First-principles data

With DFT-HSE06, we obtain for Hf$_3$SSe$_5$ [P3m1, No. 156] a calculated energy band gap of 1.2 eV.

Calculations on Ga4P3As [P3m1] with DFT-HSE06 yield a calculated energy band gap of 1.8 eV. In experiments on GaP0.75As0.25 (alloy, F-43m), the band gap is 2.12 eV (300 K, indirect, single-crystal epitaxial film, optical measurement).

Calculations on AsBi$_3$S$_2$Se$_4$ [Cm, No. 8] with DFT (LDA) yield a calculated energy band gap of 0.4 eV.

With DFT-HSE06, we obtain for kesterite-type Cu$_2$GeS$_4$Zn (+3% biaxial (110) strain at constant perpendicular cell length) a calculated energy band gap of 1.8 eV. Experiment gives unstrained Cu2GeS4Zn (I-4) a band gap of 2.25 eV (single crystal, spectroscopic ellipsometry at room temperature).

Calculations on Ni$_4$PdSc [F-43m, No. 216] with DFT-PBEsol yield a calculated energy band gap of 0.0 eV.

With DFT (LDA), we obtain for NdPt$_2$ [Fd-3m, No. 227] a calculated energy band gap of 0.0 eV.

With PBEsol+DMFT, we obtain for S$_5$TeTi$_3$ [P31m, No. 157] a calculated energy band gap of 0.0 eV.

Calculations on rock-salt LaO [Fm-3m, No. 225] (+1.5% equibiaxial strain in (001)) with DFT-r2SCAN yield a calculated energy band gap of 0.0 eV. As measured, unstrained LaO (NaCl type, Fm-3m) has a band gap of 0 eV (metallic, no gap).

With B3LYP, we obtain for AlHfIrOs [F-43m, No. 216] a calculated energy band gap of 1.2 eV.

With DFT (LDA), we obtain for Ag$_8$Al [I4/mmm, No. 139] a calculated energy band gap of 0.0 eV.

Calculations on HfMn$_2$Pt$_9$ [P-3m1, No. 164] with optB88-vdW yield a calculated energy band gap of 0.0 eV.

Calculations on C$_4$MoTi$_2$W [R3m, No. 160] with DFT-HSE06 yield a calculated energy band gap of 0.0 eV.

With evGW@r2SCAN, we obtain for Sc2InAlN4 [Pm] (+1.5% biaxial strain in the (010) plane, other dimensions held) a calculated energy band gap of 3.0 eV.

Calculations on layered hexagonal MgMoN$_2$ (+2.4% biaxial (11-20) strain at constant perpendicular cell length) with SCAN yield a calculated energy band gap of 0.8 eV.

With DFT-HSE06, we obtain for P$_3$RbZn$_4$ [R-3m, No. 166] a calculated energy band gap of 1.1 eV.

Calculations on WRu [Pmma] (on the lattice of WPt) with HSEsol+SOC yield a calculated energy band gap of 0.0 eV. Measurements on unstrained WRu (phase not stated) find a band gap of 0 eV (a metal, no gap).